Computed values

1. TiTaSi2 (Pmc21, #26), (2,2) superlattice: SCAN electronic density of states near the Fermi level (within about 0.4 eV) 0.481 states/eV per atom
2. ZrHfC2 (P63/mmc, #194): PBEsol electronic density of states near the Fermi level (within about 0.4 eV) 0.174 states/eV per atom
3. Mn2Co2Pt2AlGa (P-4m2), 1 + 1 superlattice: r2SCAN electronic density of states near the Fermi level (within about 0.4 eV) 0.247 states/eV per atom, spin polarization near the Fermi level 52.42 %, largest on-site spin moment 3.627 μ_B
4. Cu2MgCa (P4/mmm, #123): WC electronic density of states near the Fermi level (within about 0.4 eV) 0.442 states/eV per atom
5. PdPtTe2 (P-6m2), 4 + 4 superlattice: PBEsol (remark: doubtful: the k-mesh, or the interpolation on it, may be too coarse) electronic density of states near the Fermi level (within about 0.4 eV) 0.538 states/eV per atom
6. AlB2-type ZrB2 (P6/mmm): LDA electronic density of states near the Fermi level (within about 0.4 eV) 0.106 states/eV per atom, G_Hill 254.0 GPa, isotropic Young's modulus in the Voigt–Reuss–Hill (VRH) scheme 577.2 GPa, C11 611.8 GPa, C12 60.22 GPa, C13 137.4 GPa [lab value: shear modulus 220 GPa (ceramic), Young's modulus 450 GPa (ceramic), C11 567.8 GPa (single crystal, 300 K), C12 56.9 GPa (single crystal, 300 K), C13 121 GPa (hexagonal)]
7. Ru3WTi2Ta2 (P4/mmm, #123), (4,4) superlattice: r²SCAN+SOC electronic density of states near the Fermi level (within about 0.4 eV) 0.595 states/eV per atom
8. 1T-NbTe2 (P-3m1): LDA (VWN) electronic density of states near the Fermi level (within about 0.4 eV) 0.622 states/eV per atom
9. Cr4VNb (F-43m, #216), (1,1) superlattice: PBEsol electronic density of states near the Fermi level (within about 0.4 eV) 1.204 states/eV per atom
10. Ba2PtCuBiSb (P3m1), 2 + 2 superlattice: MGGAC (remark: doubtful: the k-mesh, or the interpolation on it, may be too coarse) electronic density of states near the Fermi level (within about 0.4 eV) 0.356 states/eV per atom
11. BiSnTl (P3m1, #156): LDA electronic density of states near the Fermi level (within about 0.4 eV) 0.486 states/eV per atom
12. Zr6GeBi2 (P-6, #174): TPSS electronic density of states near the Fermi level (within about 0.4 eV) 0.707 states/eV per atom
13. Ir3Cd3Nb2 (R-3m, #166), (1,1) superlattice: LAK electronic density of states near the Fermi level (within about 0.4 eV) 0.613 states/eV per atom
14. PdPtSi (P4/nmm), 1 + 1 superlattice: LDA electronic density of states near the Fermi level (within about 0.4 eV) 0.329 states/eV per atom
15. CrMn (Pm-3m, #221), (1,1) superlattice: r²SCAN+SOC (remark: doubtful: the run may have ended in a false, metastable or unconverged electronic or spin state) electronic density of states near the Fermi level (within about 0.4 eV) 1.907 states/eV per atom, largest on-site spin moment 3.585 μ_B, magnitude of the largest atomic orbital magnetic moment 0.031 μ_B
16. TiTe (P-6m2): r2SCAN electronic density of states near the Fermi level (within about 0.4 eV) 0.505 states/eV per atom
17. L12 Pt3Fe (Pm-3m, #221): LDA (remark: not the ground state) electronic density of states near the Fermi level (within about 0.4 eV) 1.133 states/eV per atom, spin polarization near the Fermi level -38.39 %, largest on-site spin moment 2.955 μ_B, magneto-crystalline anisotropy energy per atom (positive values indicate an easy axis) 0.000 meV per atom, K_MCA (> 0 for an easy axis) 0.000 MJ/m³, orbital contribution to the magnetic moment of the most magnetic element 0.113 μ_B [lab value: ordered moment 3.3 μB (for Fe, neutron diffraction); Pt3Fe (chemically disordered, Fm-3m): magnetic anisotropy constant 0.006 MJ/m³ (film, uniaxial Ku, disordered by ion irradiation)]
18. AuCuTi (P6/mmm, #191), (1,1) superlattice: HSE06 electronic density of states near the Fermi level (within about 0.4 eV) 0.512 states/eV per atom
19. Al2Ni (Fm-3m, #225): SCAN electronic density of states near the Fermi level (within about 0.4 eV) 0.414 states/eV per atom
20. SrPtSnSiGe (P4mm), 2 + 2 superlattice: PBEsol electronic density of states near the Fermi level (within about 0.4 eV) 0.290 states/eV per atom
21. MnCoFe2Al8 (P4/mmm), 2 + 2 superlattice: LDA electronic density of states near the Fermi level (within about 0.4 eV) 0.506 states/eV per atom, spin polarization near the Fermi level -24.70 %, largest on-site spin moment 0.940 μ_B
22. Zr6PbCd (P4/nmm, #129), (2,2) superlattice: BLYP electronic density of states near the Fermi level (within about 0.4 eV) 1.062 states/eV per atom
23. ZrSnS4 (C2/m): LDA electronic density of states near the Fermi level (within about 0.4 eV) 0.169 states/eV per atom
24. Pt2Co3Fe3 (Pmm2, #25), (1,1) superlattice: PBEsol (remark: doubtful) electronic density of states near the Fermi level (within about 0.4 eV) 1.235 states/eV per atom, spin polarization near the Fermi level -24.95 %